formula  symmetry  functional  remark  result  experiment
rhombohedral potassium iodate  -  r2SCAN+D3  -  lattice parameter along the a axis 6.204 Å; c-axis length 7.818 Å  -
orthorhombic barium orthosilicate  -  vdW-DF2  -  lattice parameter along the a axis 7.658 Å; unit-cell parameter b 5.966 Å; c-axis length 10.500 Å  a = 7.507, b = 5.811, c = 10.22 Å (powder XRD, on the paper's own axes)
Na2In2GeS6  Cc  LDA  -  lattice parameter along the a axis 11.952 Å; unit-cell parameter b 7.685 Å; c-axis length 12.113 Å; β angle 109.39 degrees  a = 12.165, b = 7.821, c = 12.236 Å (single crystal, 293 K, single-crystal X-ray diffraction, on the paper's own axes)
perovskite gadolinium scandate  -  r2SCAN  -  lattice parameter along the a axis 5.750 Å; unit-cell parameter b 7.944 Å; c-axis length 5.479 Å  a = 5.745, b = 7.929, c = 5.481 Å (diffraction, on the paper's own axes)
Li2PbGeS4  I-42m  PBE0  -  lattice parameter along the a axis 6.512 Å; c-axis length 7.849 Å  a = 6.522, c = 7.76 Å
mercury indium sulfide thiospinel  -  LAK  -  lattice parameter along the a axis 11.078 Å  a = 10.83 Å (spinel)
defect chalcopyrite mercury gallium selenide  -  vdW-DF2  -  lattice parameter along the a axis 6.033 Å; c-axis length 11.308 Å  a = 5.715, c = 10.78 Å (defect chalcopyrite, 298 K)
NaAsS2  P2_1/c  HSE06  -  lattice parameter along the a axis 5.959 Å; unit-cell parameter b 11.627 Å; c-axis length 5.585 Å; β angle 89.94 degrees  -
AlB2-type uranium diboride  -  vdW-DF2  -  lattice parameter along the a axis 3.161 Å; c-axis length 4.158 Å  a = 3.14, c = 3.99 Å (hexagonal)
Ca2Fe2O5  Pnma  revPBE+D3  -  lattice parameter along the a axis 5.453 Å; unit-cell parameter b 14.740 Å; c-axis length 5.556 Å  a = 5.39, b = 14.68, c = 5.64 Å (diffraction, on the paper's own axes)
Cs2Sb  Pnma  vdW-DF2  -  lattice parameter along the a axis 16.939 Å; unit-cell parameter b 6.588 Å; c-axis length 11.575 Å  a = 15.985, b = 6.319, c = 10.995 Å (diffraction, on the paper's own axes)
Cs2HgSn3S8  P2_12_12_1  B3LYP  it relaxed far from the starting structure  lattice parameter along the a axis 7.996 Å; unit-cell parameter b 14.109 Å; c-axis length 18.588 Å  a = 7.667, b = 12.341, c = 17.901 Å (293 K, diffraction, on the paper's own axes)
PbFe12O19  P63/mmc  PBE  -  lattice parameter along the a axis 5.864 Å; c-axis length 23.112 Å  a = 5.88, c = 23.02 Å (β, hexagonal)
TlInP2Se6  P-1  r2SCAN0  -  lattice parameter along the a axis 6.497 Å; unit-cell parameter b 7.847 Å; c-axis length 12.246 Å; lattice angle α 101.84 degrees; β angle 93.52 degrees; unit cell angle ∠(a, b) 111.38 degrees  -
RhPb  P6/mmm  AM05  -  lattice parameter along the a axis 5.654 Å; c-axis length 4.451 Å  a = 5.678, c = 4.428 Å (CoSn type, X-ray diffraction)
tetragonal KN3  I4/mcm  BLYP  -  lattice parameter along the a axis 6.278 Å; c-axis length 7.363 Å  a = 6.113, c = 7.094 Å (X-ray diffraction)
monoclinic copper(II) fluoride  P2_1/c  r2SCAN-L  -  lattice parameter along the a axis 3.399 Å; unit-cell parameter b 4.520 Å; c-axis length 5.322 Å; β angle 120.76 degrees  a = 3.294, b = 4.568, c = 5.358 Å (4.2 K, neutron powder diffraction, on the paper's own axes)
cobalt titanate  R-3  HSEsol  -  lattice parameter along the a axis 5.016 Å; c-axis length 13.736 Å  a = 5.066, c = 13.918 Å (ilmenite type, 298 K, X-ray diffraction)
Cs2Hg3I8  Cm  r2SCAN+D3  -  lattice parameter along the a axis 7.410 Å; unit-cell parameter b 22.019 Å; c-axis length 7.741 Å; β angle 110.04 degrees  -
PbCuAsS3  Pmn21  PBE+D3  -  lattice parameter along the a axis 7.625 Å; unit-cell parameter b 7.999 Å; c-axis length 8.636 Å  a = 7.634, b = 8.076, c = 8.737 Å (diffraction, on the paper's own axes)
Y2Mo4O15  P2_1/c  PBE+U  -  lattice parameter along the a axis 7.005 Å; unit-cell parameter b 9.663 Å; c-axis length 10.738 Å; β angle 104.67 degrees  a = 6.811, b = 9.583, c = 10.512 Å (monoclinic, single crystal, 293 K, single-crystal X-ray diffraction, on the paper's own axes)
zircon-type holmium orthovanadate  -  PBE0  -  lattice parameter along the a axis 7.093 Å; c-axis length 6.235 Å  a = 7.122, c = 6.289 Å (tetragonal zircon type, 300 K, powder XRD)
Heusler Ni2NbGa  -  BEEF-vdW  -  lattice parameter along the a axis 6.015 Å  a = 5.956 Å (experimental value quoted from Waki et al.)
neodymium hexaboride  Pm-3m  revPBE  -  lattice parameter along the a axis 4.156 Å  a = 4.128 Å (cubic)